Formula & Space group & Case & Theory & Remark & Result & measured \\
\hline
AlPS4 & I-4 & (100) surface, 11.1 Å film & DFT-LDA & - & electron affinity χ 4.77 eV & - \\
YB6 & Pm-3m & neutral B interstitial, 28-atom cell, Y-rich & PET-OMAD-S (machine-learned potential) & - & formation enthalpy 3.49 eV & - \\
Lu & P63/mmc & (0001) surface, 16.1 Å film & GGA-PBE & - & surface energy per unit area 1.17 J/m^2 & - \\
C$_2$HfSi & R3m, no. 160 & $\mathrm{C_{Si}}^{×}$, 28-atom cell, μ$_i$ = μ$_i$(pure element) & PW91 & doubtful: it includes the strain energy of another functional's geometry & formation enthalpy 4.92 eV & - \\
CuSn4 & Ccce & (110) surface, 5.6 Å film & revPBE & - & calculated energy gap 0.00 eV & - \\
cubic dimagnesium germanide & - & $\mathrm{V_{Mg}}^{×}$, 24-atom host supercell, Ge-rich regime & revTPSS & doubtful: it includes the strain energy of another functional's geometry & formation enthalpy 1.28 eV & - \\
3R-tungsten(IV) sulfide & - & 2D form, 1 layer thick & HSE06@PBE & - & calculated energy gap 2.41 eV & WS2 (R3m): band gap = 2.38 eV (nanostructure, 1 layer, 295 K, scanning tunnelling spectroscopy) \\
magnesium manganese(III) oxide (MgMn$_2$O$_4$) & I4$_1$/a, no. 88 & $\mathrm{N_{O}}$, N doping level: 6.25% & r²SCAN & not the ground state & lattice parameter a 6.031 Å; lattice parameter c 8.243 Å; average bond length at the dopant site (3 nearest neighbors) 1.927 Å; relative variation of the volume per atom -0.667 % & - \\
SSeZn$_2$ & P3m1, no. 156 & (11$\bar{2}$0) facet, 3.9 Å thick layer & HSE06@PBE & - & calculated energy gap 4.03 eV & - \\
CdCl2 & R-3m & sheet, 4 layers & r²SCAN & - & valence band maximum below the vacuum level 8.31 eV & - \\
WMoSi4 & C2/m & - & PET-OMAD-S (machine-learned potential) & without LO-TO splitting & highest optical phonon frequency at Γ 429 1/cm & - \\
copper tin oxide (CuSnO$_2$) & P4mm, no. 99 & 2D form, 3-layer & LDA+U & doubtful: the k-mesh, or the interpolation on it, may be too coarse & work function φ 5.34 eV & - \\
beta-PtI2 & P21/c & - & GGA-PBE & doubtful: it includes the strain energy of another functional's geometry & ΔH$_f$ -0.24 eV per atom & PtI2 (phase not stated): formation enthalpy = -16.7 kJ/mol, or -0.0577 eV/atom (298 K) \\
MnFeNi2 & P4/mmm & - & GGA-PBEsol & - & density of electronic states g(E) within roughly 0.4 eV on either side of the Fermi level 1.259 states/eV per atom; DOS spin polarization near E$_F$ 10.40 %; maximum spin magnetic moment on a single atom 2.542 μB & - \\
titanium vanadium silicide (TiVSi$_4$) & Amm2, no. 38 & (010) facet, 6.9 Å thick layer & GGA-PBE & - & work function φ 4.59 eV & - \\
CGe$_4$Si$_3$Sn$_2$ & Imm2, no. 44 & $\mathrm{Bi_{Ge}}$ (site 1 of 4), Bi doping level: 12.5% & GGA-PBE & - & density of electronic states g(E) within roughly 0.4 eV on either side of the Fermi level 0.158 states/eV per atom & - \\